Calculations on Eu3GaP3 (Cmce) with r2SCAN+rVV10 yield an intraband plasma frequency of 0.86 eV, a Fermi velocity vF (rms) of 1.42 ×10⁵ m/s, a ρ·λ of 109 ×10⁻¹⁶ Ω m², a minimum plasma frequency of 0.81 eV, a highest plasma frequency ωp in any direction of 0.92 eV and a ρλ along the most favorable axis of 98.5 ×10⁻¹⁶ Ω m².

With r2SCAN meta-GGA, we obtain for Ca1 Cu1 Si3 (#107) an intraband plasma frequency of 5.70 eV, a Fermi velocity vF (rms) of 11.1 ×10⁵ m/s, a ρ·λ of 18.0 ×10⁻¹⁶ Ω m², a minimum plasma frequency of 2.60 eV, a highest plasma frequency ωp in any direction of 6.74 eV and a ρλ along the most favorable axis of 13.4 ×10⁻¹⁶ Ω m².

With r2SCAN meta-GGA, we obtain for Y2ScRhGa3Ge2 (Amm2) an intraband plasma frequency of 2.78 eV, a Fermi velocity vF (rms) of 4.80 ×10⁵ m/s, a ρ·λ of 31.5 ×10⁻¹⁶ Ω m², a minimum plasma frequency of 2.58 eV, a highest plasma frequency ωp in any direction of 3.08 eV and a ρλ along the most favorable axis of 23.6 ×10⁻¹⁶ Ω m².

With r2SCAN meta-GGA, we obtain for Rh1 Si3 Y2 (#194) an intraband plasma frequency of 2.79 eV, a Fermi velocity vF (rms) of 4.67 ×10⁵ m/s, a ρ·λ of 31.7 ×10⁻¹⁶ Ω m², a minimum plasma frequency of 2.78 eV, a highest plasma frequency ωp in any direction of 2.81 eV and a ρλ along the most favorable axis of 28.0 ×10⁻¹⁶ Ω m².

With r2SCAN meta-GGA, we obtain for Cu5 Fe1 Pd6 (#65) an intraband plasma frequency of 4.89 eV, a Fermi velocity vF (rms) of 6.33 ×10⁵ m/s, a ρ·λ of 15.6 ×10⁻¹⁶ Ω m², a minimum plasma frequency of 4.71 eV, a highest plasma frequency ωp in any direction of 5.10 eV and a ρλ along the most favorable axis of 13.3 ×10⁻¹⁶ Ω m².

Calculations on Ba12 Ir1 Pd6 (#148) with r2SCAN meta-GGA yield an intraband plasma frequency of 1.90 eV, a Fermi velocity vF (rms) of 2.73 ×10⁵ m/s, a ρ·λ of 39.2 ×10⁻¹⁶ Ω m², a minimum plasma frequency of 1.70 eV, a highest plasma frequency ωp in any direction of 1.99 eV and a ρλ along the most favorable axis of 36.1 ×10⁻¹⁶ Ω m².

With r2SCAN meta-GGA, we obtain for Zr3NiO (Cmcm) an intraband plasma frequency of 3.29 eV, a Fermi velocity vF (rms) of 3.28 ×10⁵ m/s, a ρ·λ of 16.0 ×10⁻¹⁶ Ω m², a minimum plasma frequency of 2.81 eV, a highest plasma frequency ωp in any direction of 3.90 eV and a ρλ along the most favorable axis of 12.4 ×10⁻¹⁶ Ω m².

With r2SCAN meta-GGA, we obtain for BaLa2Mg3 (P4/mmm) an intraband plasma frequency of 2.84 eV, a Fermi velocity vF (rms) of 3.40 ×10⁵ m/s, a ρ·λ of 22.6 ×10⁻¹⁶ Ω m², a minimum plasma frequency of 2.65 eV, a highest plasma frequency ωp in any direction of 2.94 eV and a ρλ along the most favorable axis of 20.7 ×10⁻¹⁶ Ω m².

Calculations on Ti (Ibam) with r2SCAN meta-GGA yield an intraband plasma frequency of 2.11 eV, a Fermi velocity vF (rms) of 1.69 ×10⁵ m/s, a ρ·λ of 20.2 ×10⁻¹⁶ Ω m², a minimum plasma frequency of 1.58 eV, a highest plasma frequency ωp in any direction of 2.43 eV and a ρλ along the most favorable axis of 16.5 ×10⁻¹⁶ Ω m². In the lab, Ti (P63/mmc) shows a plasma energy of 2.52 eV (Drude fit by eye to infrared optical constants).

With r2SCAN meta-GGA, we obtain for Ti4VIr3 (Pmmm) an intraband plasma frequency of 3.23 eV, a Fermi velocity vF (rms) of 3.34 ×10⁵ m/s, a ρ·λ of 17.1 ×10⁻¹⁶ Ω m², a minimum plasma frequency of 2.44 eV, a highest plasma frequency ωp in any direction of 4.09 eV and a ρλ along the most favorable axis of 10.4 ×10⁻¹⁶ Ω m².

With r2SCAN meta-GGA, we obtain for YRu3Si7 (R-3c) an intraband plasma frequency of 2.09 eV, a Fermi velocity vF (rms) of 2.34 ×10⁵ m/s, a ρ·λ of 30.1 ×10⁻¹⁶ Ω m², a minimum plasma frequency of 2.06 eV, a highest plasma frequency ωp in any direction of 2.10 eV and a ρλ along the most favorable axis of 29.2 ×10⁻¹⁶ Ω m².

With r2SCAN meta-GGA, we obtain for Pt2Cu3 (R-3m) an intraband plasma frequency of 7.07 eV, a Fermi velocity vF (rms) of 8.36 ×10⁵ m/s, a ρ·λ of 8.43 ×10⁻¹⁶ Ω m², a minimum plasma frequency of 5.35 eV, a highest plasma frequency ωp in any direction of 7.79 eV and a ρλ along the most favorable axis of 6.98 ×10⁻¹⁶ Ω m².

With r2SCAN+rVV10, we obtain for Ge1 Te2 Y3 (#15) an intraband plasma frequency of 3.51 eV, a Fermi velocity vF (rms) of 6.45 ×10⁵ m/s, a ρ·λ of 26.6 ×10⁻¹⁶ Ω m², a minimum plasma frequency of 3.26 eV, a highest plasma frequency ωp in any direction of 3.76 eV and a ρλ along the most favorable axis of 23.0 ×10⁻¹⁶ Ω m².

Calculations on Au1 Ba3 Ca1 (#221) with r2SCAN meta-GGA yield an intraband plasma frequency of 2.42 eV, a Fermi velocity vF (rms) of 4.12 ×10⁵ m/s and a ρ·λ of 36.4 ×10⁻¹⁶ Ω m².

Calculations on Al1 Cr4 Mn1 (#123) with r2SCAN meta-GGA yield an intraband plasma frequency of 2.61 eV, a Fermi velocity vF (rms) of 2.89 ×10⁵ m/s, a ρ·λ of 23.2 ×10⁻¹⁶ Ω m², a minimum plasma frequency of 2.37 eV, a highest plasma frequency ωp in any direction of 3.02 eV and a ρλ along the most favorable axis of 15.3 ×10⁻¹⁶ Ω m².

Calculations on Ti6CrRu5 (Immm) with r2SCAN meta-GGA yield an intraband plasma frequency of 4.12 eV, a Fermi velocity vF (rms) of 4.12 ×10⁵ m/s, a ρ·λ of 14.5 ×10⁻¹⁶ Ω m², a minimum plasma frequency of 3.97 eV, a highest plasma frequency ωp in any direction of 4.26 eV and a ρλ along the most favorable axis of 13.7 ×10⁻¹⁶ Ω m².

Calculations on Pd4CuZn8 (Pmm2) with r2SCAN meta-GGA yield an intraband plasma frequency of 6.00 eV, a Fermi velocity vF (rms) of 8.85 ×10⁵ m/s, a ρ·λ of 12.8 ×10⁻¹⁶ Ω m², a minimum plasma frequency of 5.24 eV, a highest plasma frequency ωp in any direction of 7.18 eV and a ρλ along the most favorable axis of 9.24 ×10⁻¹⁶ Ω m².

Calculations on Rh1 Ti1 Zn6 (#187) with r2SCAN meta-GGA yield an intraband plasma frequency of 2.45 eV, a Fermi velocity vF (rms) of 2.95 ×10⁵ m/s, a ρ·λ of 26.6 ×10⁻¹⁶ Ω m², a minimum plasma frequency of 2.39 eV, a highest plasma frequency ωp in any direction of 2.58 eV and a ρλ along the most favorable axis of 20.1 ×10⁻¹⁶ Ω m².

Calculations on Co3B (Cmcm) with r2SCAN meta-GGA yield an intraband plasma frequency of 5.15 eV, a Fermi velocity vF (rms) of 3.39 ×10⁵ m/s, a ρ·λ of 8.06 ×10⁻¹⁶ Ω m², a minimum plasma frequency of 4.47 eV, a highest plasma frequency ωp in any direction of 5.86 eV and a ρλ along the most favorable axis of 5.21 ×10⁻¹⁶ Ω m².

Calculations on Ac3As2Se (Immm) with r2SCAN+rVV10 yield an intraband plasma frequency of 3.67 eV, a Fermi velocity vF (rms) of 7.64 ×10⁵ m/s, a ρ·λ of 28.3 ×10⁻¹⁶ Ω m², a minimum plasma frequency of 3.43 eV, a highest plasma frequency ωp in any direction of 3.81 eV and a ρλ along the most favorable axis of 26.9 ×10⁻¹⁶ Ω m².

Calculations on Al1 Gd1 Pd1 (#189) with r2SCAN meta-GGA yield an intraband plasma frequency of 3.46 eV, a Fermi velocity vF (rms) of 4.06 ×10⁵ m/s, a ρ·λ of 17.8 ×10⁻¹⁶ Ω m², a minimum plasma frequency of 2.75 eV, a highest plasma frequency ωp in any direction of 4.56 eV and a ρλ along the most favorable axis of 10.4 ×10⁻¹⁶ Ω m².

Calculations on VMnGa2 (P4/mmm) with r2SCAN meta-GGA yield an intraband plasma frequency of 3.35 eV, a Fermi velocity vF (rms) of 4.10 ×10⁵ m/s, a ρ·λ of 18.8 ×10⁻¹⁶ Ω m², a minimum plasma frequency of 2.41 eV, a highest plasma frequency ωp in any direction of 3.73 eV and a ρλ along the most favorable axis of 14.9 ×10⁻¹⁶ Ω m².

Calculations on La2Pt2Ga (Cmmm) with r2SCAN meta-GGA yield an intraband plasma frequency of 3.70 eV, a Fermi velocity vF (rms) of 4.42 ×10⁵ m/s, a ρ·λ of 18.1 ×10⁻¹⁶ Ω m², a minimum plasma frequency of 3.58 eV, a highest plasma frequency ωp in any direction of 3.89 eV and a ρλ along the most favorable axis of 17.5 ×10⁻¹⁶ Ω m².

With r2SCAN meta-GGA, we obtain for Ba1 Ni1 Sn1 (#62) an intraband plasma frequency of 2.25 eV, a Fermi velocity vF (rms) of 2.80 ×10⁵ m/s, a ρ·λ of 29.1 ×10⁻¹⁶ Ω m², a minimum plasma frequency of 1.40 eV, a highest plasma frequency ωp in any direction of 2.72 eV and a ρλ along the most favorable axis of 21.0 ×10⁻¹⁶ Ω m².